Simulation summary

* In₃AlP₂As₂ (Cm, monoclinic): PBEsol mean atomic volume 25.2 Å³ per atom
* KNaGa₂Te₄ (I422, tetragonal): rev-vdW-DF2 mean atomic volume 30.1 Å³ per atom
* luzonite-type In₀.₂₅Ga₀.₇₅As: PBE mean atomic volume 25.2 Å³ per atom
* Zn₆Te₂S₃Se (Pmm2, orthorhombic): Stillinger-Weber (force field) mean atomic volume 23.3 Å³ per atom
* Mg₅ZnO₆ (P4̄m2, tetragonal): PBE+D3(BJ) mean atomic volume 14.6 Å³ per atom
* MoSSe (Pnma, orthorhombic): r²SCAN+D3(BJ) mean atomic volume 19.3 Å³ per atom
* Si₂CGe (P6₃mc, hexagonal): PBEsol mean atomic volume 15.0 Å³ per atom
* CaH2 (Fm-3m): SevenNet-0 (machine-learned potential) mean atomic volume 13.2 Å³ per atom; vs measured: CaH2 (Pnma): volume 11.98 Å³/atom (diffraction)